Compound & Space group & Theory & Volume [Å³ per atom] & experimental value \\
\hline
InRbS₂ & R-3m & PBEsol & 24.8 & InRbS2 (C2/c): volume 29.33 Å³/atom (diffraction) \\